Simulation summary

According to GGA-PBEsol, a (111)-oriented CaF2-type CoSi2 surface (9.2 Å film) has a work function Φ of 5.24 eV. Experimentally, CoSi2 (Fm-3m) has a work function of 4.77 eV (photoemission in ultrahigh vacuum). According to GGA-PBEsol, a thin (010)-oriented layer of HfSnO4 (about 10 Å thick ({110} on the underlying tetragonal axes), with Se for the outermost O) has a work function Φ of 4.41 eV. According to GGA-PBEsol, a (110)-oriented cubic TaC surface (4.7 Å film) has a work function Φ of 4.26 eV. In the lab, TaC (Fm-3m) shows a work function of 3.93 eV (298 K). According to LDA, a (0001)-oriented BaPb3 surface [No. 166] (14.2 Å film) has a work function Φ of 3.44 eV.